First-principles data

Task: estimate the r²SCAN+rVV10 result for VAlSeS3 (space group P2_1).
Answer: density 2.77 g/cm³, energy above competing phases 206 meV/atom and cohesive energy 4.28 eV/atom

In the lab, AlNaGe (P4/nmm) shows a volume of 21.46 Å³/atom (diffraction).
Q: What does HSEsol give for AlNaGe (space group Pnma)?
A: The volume is 19.8 Å³ per atom.